Computed values

orthorhombic Mg₂Pt₅Sb [Pbam]; r2SCAN; lattice constant a: 5.671 angstrom; length of lattice vector b: 11.12 angstrom; unit-cell edge length c: 4.044 angstrom
orthorhombic Pd₂In [Pnma]; r2SCAN; lattice constant a: 5.674 angstrom; length of lattice vector b: 4.222 angstrom; unit-cell edge length c: 8.273 angstrom; volumetric mass density: 10.98 g/cm³; ⟨dNN⟩: 2.727 angstrom; minimum distance between any two atoms: 2.715 angstrom
zinc-blende InSb [F-43m]; r2SCAN; lattice constant a: 6.558 angstrom; vs experiment: a = 6.479 Å (zincblende)
tetragonal La₄SnSe₃ [I4/mmm], In_{Sn}, substituted fraction x = 1/4; r2SCAN; lattice constant a: 6.244 angstrom; unit-cell edge length c: 12.50 angstrom; average bond length at the dopant site (6 nearest neighbors): 3.135 angstrom; change in average atomic volume: -0.081 %
tetragonal PdRhNi₂AsP [P4mm]; PBEsol; lattice constant a: 3.551 angstrom; unit-cell edge length c: 6.032 angstrom; volumetric mass density: 9.445 g/cm³; ⟨dNN⟩: 2.291 angstrom; average Rh nearest-neighbor distance: 2.252 angstrom; average Pd nearest-neighbor distance: 2.378 angstrom
tetragonal copper tungsten selenide [P-42m]; r2SCAN+rVV10; lattice constant a: 5.522 angstrom; unit-cell edge length c: 5.515 angstrom; volumetric mass density: 6.189 g/cm³; ⟨dNN⟩: 2.378 angstrom; mean nearest-neighbour (NN) distance of tungsten for a coordination number of 4: 2.365 angstrom; vs experiment: a = 5.531, c = 5.552 Å (powder XRD)
monoclinic In₂Ga₂PAs₃ [Pm], Mg_{Ga} (next to 3 As and 1 P), 25% Mg-doped; r2SCAN; lattice constant a: 5.894 angstrom; length of lattice vector b: 4.105 angstrom; unit-cell edge length c: 8.347 angstrom; average bond length at the dopant site (4 nearest neighbors): 2.563 angstrom; change in average atomic volume: 1.923 %
Mn5Si3-type Zr5Si3 [P63/mcm], Cr substituting for Zr (8-fold site), 10% Cr; r2SCAN; lattice constant a: 7.903 angstrom; unit-cell edge length c: 5.443 angstrom; average bond length at the dopant site (8 nearest neighbors): 2.695 angstrom; change in average atomic volume: -4.552 %
tetragonal Cd₂Hg₃Zn₃S₈ [P-4], Sb_{Cd} (site 1 of 2), substituted fraction x = 1/4; r2SCAN; lattice constant a: 5.754 angstrom; unit-cell edge length c: 11.48 angstrom; average bond length at the dopant site (4 nearest neighbors): 2.667 angstrom; change in average atomic volume: 2.407 %
tetragonal SrTiNiAs₂ [I-4m2]; r2SCAN; lattice constant a: 3.966 angstrom; unit-cell edge length c: 12.91 angstrom; volumetric mass density: 5.626 g/cm³; ⟨dNN⟩: 2.632 angstrom; minimum distance between any two atoms: 2.462 angstrom
hexagonal Hf₃Cu₂Zn₃ [P-62m], Cd_{Cu}, substituted fraction x = 1/6; r2SCAN; lattice constant a: 6.555 angstrom; unit-cell edge length c: 3.672 angstrom; average bond length at the dopant site (9 nearest neighbors): 2.804 angstrom; change in average atomic volume: 2.456 %
tetragonal HfZrTi₂As₂ [I4mm]; r2SCAN; lattice constant a: 3.763 angstrom; unit-cell edge length c: 14.81 angstrom
trigonal In₂AlP₂As [P3m1]; r2SCAN; lattice constant a: 4.116 angstrom; unit-cell edge length c: 20.25 angstrom
Rh2O3(II)-type aluminum oxide, P_{O} (site 1 of 2), substituted fraction x = 1/24; HSE06; lattice constant a: 6.958 angstrom; length of lattice vector b: 4.881 angstrom; unit-cell edge length c: 5.214 angstrom; average bond length at the dopant site (4 nearest neighbors): 2.203 angstrom; change in average atomic volume: 7.013 %
1T-platinum disulfide [P-3m1], Pd_{Pt}, 5.56% Pd-doped; r2SCAN+D3(BJ); lattice constant a: 3.551 angstrom; unit-cell edge length c: 5.083 angstrom; average bond length at the dopant site (6 nearest neighbors): 2.393 angstrom; change in average atomic volume: -0.174 %
orthorhombic K₂NaAlP₂ [Ibam], Ba_{K}, substituted fraction x = 1/8; r2SCAN; lattice constant a: 6.663 angstrom; length of lattice vector b: 14.66 angstrom; unit-cell edge length c: 6.295 angstrom; average bond length at the dopant site (14 nearest neighbors): 3.642 angstrom; change in average atomic volume: 1.802 %
tetragonal Pt₅SbSi [P4/mmm]; r2SCAN; lattice constant a: 3.957 angstrom; unit-cell edge length c: 7.213 angstrom; volumetric mass density: 16.55 g/cm³; ⟨dNN⟩: 2.548 angstrom; mean nearest-neighbour (NN) distance of antimony for a coordination number of 12: 2.888 angstrom
tetragonal cobalt monoboride [I4₁/amd], Mn_{Co}, substituted fraction x = 1/16; PBEsol; lattice constant a: 2.916 angstrom; unit-cell edge length c: 14.36 angstrom; average bond length at the dopant site (7 nearest neighbors): 2.125 angstrom; change in average atomic volume: 0.470 %
tetragonal YCu₂Sb₂S₂O₄ [I4/mmm], Br_{S}, substituted fraction x = 1/8; r2SCAN+D3(BJ); lattice constant a: 3.762 angstrom; unit-cell edge length c: 23.50 angstrom; average bond length at the dopant site (4 nearest neighbors): 2.732 angstrom; change in average atomic volume: 1.644 %
monoclinic strontium triarsenide [C2/m], Ge_{As} (6-fold site), 2.08% Ge-doped; r2SCAN; lattice constant a: 9.673 angstrom; length of lattice vector b: 7.693 angstrom; unit-cell edge length c: 5.940 angstrom; average bond length at the dopant site (2 nearest neighbors): 2.471 angstrom; change in average atomic volume: -0.070 %
tetragonal germanium disulfide [P4₂/nmc], Be_{Ge}, substituted fraction x = 1/8; r2SCAN+D3(BJ); lattice constant a: 3.423 angstrom; average bond length at the dopant site (4 nearest neighbors): 2.120 angstrom; change in average atomic volume: -2.733 %
8H-silicon carbide [P6₃mc], Ir_{Si} (site 3 of 4), 4.17% Ir-doped; r2SCAN; lattice constant a: 3.091 angstrom; unit-cell edge length c: 20.20 angstrom; average bond length at the dopant site (4 nearest neighbors): 2.022 angstrom; change in average atomic volume: 1.203 %
YSc2Zn [P4mm]; r2SCAN; lattice constant a: 3.407 angstrom; unit-cell edge length c: 8.264 angstrom
monoclinic Pb₅S₂SeTe₂ [C2], Bi_{S} (site 1 of 2), substituted fraction x = 1/6; r2SCAN; lattice constant a: 7.701 angstrom; length of lattice vector b: 22.20 angstrom; unit-cell edge length c: 4.409 angstrom; average bond length at the dopant site (6 nearest neighbors): 3.170 angstrom; change in average atomic volume: 1.450 %
tetragonal BTO; PBEsol; lattice constant a: 3.959 angstrom; unit-cell edge length c: 4.037 angstrom; vs experiment: a = 3.994, c = 4.022 Å (tetragonal, polycrystal, X-ray diffraction)
triclinic copper titanate [P-1]; r2SCAN; lattice constant a: 4.894 angstrom; length of lattice vector b: 5.101 angstrom; unit-cell edge length c: 5.250 angstrom
SrCoZnP [P4/nmm]; r2SCAN; lattice constant a: 3.781 angstrom; unit-cell edge length c: 11.19 angstrom
tetragonal Ti₂NbRu₃ [P4/mmm], Pd_{Ru} (site 3 of 4), 4.17% Pd-doped; r2SCAN; lattice constant a: 3.071 angstrom; unit-cell edge length c: 18.95 angstrom; change in average atomic volume: 0.339 %
TaW3S4Se4 [Pm]; r2SCAN+D3(BJ); lattice constant a: 5.661 angstrom; length of lattice vector b: 3.273 angstrom; unit-cell edge length c: 12.75 angstrom
rhombohedral V₃Mn₄Si [R-3m], Sn_{V} (8-fold site), substituted fraction x = 1/12; PBEsol; lattice constant a: 4.009 angstrom; unit-cell edge length c: 19.72 angstrom; average bond length at the dopant site (8 nearest neighbors): 2.543 angstrom; change in average atomic volume: 1.944 %
monoclinic MgY₆Ru₅ [C2/m], Ag_{Ru} (site 3 of 3), substituted fraction x = 1/10; r2SCAN; lattice constant a: 8.497 angstrom; length of lattice vector b: 14.64 angstrom; unit-cell edge length c: 4.889 angstrom; average bond length at the dopant site (8 nearest neighbors): 3.037 angstrom; change in average atomic volume: 1.592 %
orthorhombic Pd₂B [Pnnm], Ge_{Pd}, substituted fraction x = 1/16; r2SCAN; lattice constant a: 4.645 angstrom; length of lattice vector b: 5.220 angstrom; unit-cell edge length c: 3.178 angstrom; average bond length at the dopant site (3 nearest neighbors): 2.204 angstrom; change in average atomic volume: 1.200 %